First-principles data

Na3HoCl6 (001) surface (P21/c, No. 14), 5.0 Å thick film by DFT (PBEsol) => mean nearest-neighbor separation 2.594 Å, film thickness measured between the outermost atomic centers 4.656 Å, minimum atomic pair distance r_min 2.557 Å
TaV5W4 (P4/mmm, No. 123) by DFT (PBEsol) => bulk modulus B0 248 GPa
CaMnOS (100) surface (Cmc21, No. 36), 9.4 Å thick film by PET-OMat-S (machine-learned potential) (remark: not the ground state) => surface energy σ 0.78 J m⁻²
Sc3ZnO (Pm-3m, No. 221), neutral scandium vacancy (VSc), 40-site supercell by DFT-LDA => density of states within about 0.4 eV of the Fermi energy 0.600 states/eV per atom
Mg2HgZnTe4 (P3m1, No. 156) by hybrid DFT (HSE06) => computed minimum direct energy gap 1.353 eV
Sr2Pt5Ag5 (Pmmm, No. 47), lithium incorporated on the silver sublattice (LiAg) (12-fold site), 1/10 substitution by DFT (r2SCAN) => substitution energy -0.65 eV
beta-Al2TiO5 (Cmcm, No. 63), ruthenium incorporated on the titanium sublattice (RuTi), 25% Ru doping by AK13 => total spin magnetic moment of the cell 2 Bohr magnetons, largest local spin magnetic moment μ_spin 1.552 Bohr magnetons
Ca3PdZn8 (100) surface (C2/m, No. 12), 4.4 Å thick film by r2SCAN+D3(BJ)-ATM => density of states within about 0.2 eV of the Fermi energy 0.551 states/eV per atom
InSb2Te3Se (Pm, No. 6) by MS1 (remark: doubtful: it includes the strain energy of another functional's geometry) => ΔEf -0.16 eV per atom
ScIrGa (P-62m) by r2SCAN+SOC => density of states within about 0.2 eV of the Fermi energy 0.611 states/eV per atom
L12 PtNi3 (Pm-3m), Mn substituting for Ni, 1 in 24 by DFT (r2SCAN) => substitution energy -0.91 eV
ZnSiO3 (R3c, No. 161) by RPA@r2SCAN => ΔEf -2.35 eV per atom [measured: ZnSiO3 (orthorhombic, Pbca): formation enthalpy -1232 kJ/mol]
1T-NbTe2 (P-3m1), Zr substituting for Nb, 1 in 9 by r2SCAN+D3(BJ) => density of states within about 0.4 eV of the Fermi energy 0.574 states/eV per atom
HfNb3O6 (R-3, No. 148), selenium incorporated on the oxygen sublattice (SeO) (3-fold site), 1/24 substitution by r2SCAN+D3(BJ) => substitution energy 4.65 eV
Mg2Pt5Sb (Pbam, No. 55) by r2SCAN+SOC => density of states within about 0.4 eV of the Fermi energy 0.354 states/eV per atom
Sr4Zn3Si (Pmm2, No. 25), neutral zinc vacancy (VZn) (site 2 of 3), 32-site supercell by hybrid DFT (HSE06) => density of states within about 0.4 eV of the Fermi energy 0.626 states/eV per atom
Mg4Ag5Sn (P4/mmm, No. 123) by hybrid DFT (HSE06) => computed electronic band gap 0.00 eV
PbHfO3 (P21/m), (010) surface, 5.1 Å film by DFT (PBEsol) => computed minimum direct energy gap 3.137 eV [measured: bulk PbHfO3 (perovskite, Pbam): band gap 3.4 eV (optical measurement)]
VMo3 (010) surface (Immm, No. 71), 6.5 Å thick film by DFT (PBEsol) (remark: doubtful) => density of states within about 0.2 eV of the Fermi energy 1.185 states/eV per atom
Ti3Se4 (P63/m, No. 176), rhodium incorporated on the titanium sublattice (RhTi), 1/12 substitution by DFT (r2SCAN) => lattice parameter along the a axis 9.872 Å, c 3.599 Å, average of the 6 shortest interatomic distances from the doping site 2.632 Å, volume change per atom -0.114 %
KBaHgSb (F-43m), (110) surface, 8.7 Å film by r2SCAN+rVV10 => VBM depth below vacuum 3.17 eV
La3Ir2PtSn3 (P31m, No. 157), indium incorporated on the tin sublattice (InSn), 1/9 substitution by hybrid DFT (HSE06) => density of states within about 0.4 eV of the Fermi energy 0.418 states/eV per atom
L1₂-ordered Pt3Ag (311) surface, 5.9 Å thick film by SOGGA => density of states within about 0.2 eV of the Fermi energy 1.219 states/eV per atom
TaCo4Al5 (101) surface (P4/mmm, No. 123), 8.3 Å thick film by r2SCAN-L => work function 4.01 eV